kesterite-type copper zinc tin selenide, biaxially strained by +0.5% in the (100) plane / B3LYP / computed min. direct gap: 1.037 eV [experiment: unstrained Cu2ZnSnSe4 (tetragonal (kesterite or stannite), I-4): band gap = 0.93 eV (300 K, spectroscopic ellipsometry)]
Hg2SSe [I41/amd], P = 2 GPa / v2-sregTM / density of electronic states g(E) within roughly 0.2 eV on either side of the Fermi level: 0.452 states/eV per atom